Simulation summary

A sheet of BiSbTe3 in R3m (1 layer) was studied in PBE+D3(BJ), where its average nearest-neighbor distance ⟨d_NN⟩ equals 3.051 Å, its height difference Δz between the highest and lowest atoms equals 7.498 Å and its unit-cell parameter a equals 4.292 Å.

Within PBE+D3, a (001) film of KI (about 10 Å thick, with Rb for the outermost K) is found to have an ionisation energy of 5.47 eV.

Within DFT (LDA), pyrite-type osmium disulfide in Pa3̄, no. 205 (remark: doubtful: it includes the strain energy of another functional's geometry) is found to have a formation energy per atom of -0.69 eV per atom. Experiment gives OsS2 (Pa-3) a formation enthalpy of -35.3 kcal/mol, or -0.51 eV/atom (298 K).

W₁₄TaMo in I4̄2m, no. 121 was studied in PET-OMat-S (machine-learned potential), where its cell volume per atom equals 16.5 Å3/atom.

Within DFT-PBEsol, a sheet of 3R-NbSe2 in R3m (2 layers) is found to have a density of electronic states g(E) within roughly 0.2 eV on either side of the Fermi level of 0.842 states/eV per atom.

HFeO₂ in Pmn2₁, no. 31 was studied in DFT-PBEsol, where its unit-cell parameter a equals 2.773 Å, its b equals 4.205 Å and its c-axis lattice parameter equals 4.686 Å.

A (112̄0)-oriented slab of ordered Ga₀.₅Al₀.₅N (ca. 8 Å thick, outermost gallium exchanged for indium) was studied in r2SCAN+rVV10, where its ionisation energy equals 5.36 eV.

Within DFT-PBEsol, Mg₂ZnO₃(001) in I4/mmm, no. 139 (slab thickness = 19.0 Å) is found to have an ionisation energy of 4.47 eV.

CdZnSSe in P3m1, no. 156 was studied in DFT-HSE06, where its calculated largest gap near E_F equals 1.688 eV and its calculated HOMO-LUMO gap equals 1.688 eV. Experimentally, Cd0.5Zn0.5S0.5Se0.5 (wurtzite, P63mc) has a band gap of 2.45 eV (film, 300 K, optical transmission).

Ti₂CN in R3̄m, no. 166 was studied in r2SCAN+D3(BJ)-ATM, where its density of electronic states g(E) within roughly 0.2 eV on either side of the Fermi level equals 0.319 states/eV per atom and its mean carrier speed at the Fermi energy equals 6.219 10⁵ m/s.

The (11-20) surface of CdIn4As4S in R3m (6.5 Å film) was studied in PBE+D3(BJ) (remark: doubtful: it includes the strain energy of another functional's geometry), where its E_surf equals 0.64 J/m2.

The point defect V_C[0] (next to 3 Ti and 3 Zr) in ZrTi₂C₃ in P3̄m1, no. 164 (24 atoms per supercell, pure elements as reference) was studied in optB86b-vdW (remark: doubtful: it includes the strain energy of another functional's geometry), where its formation energy equals 1.24 eV.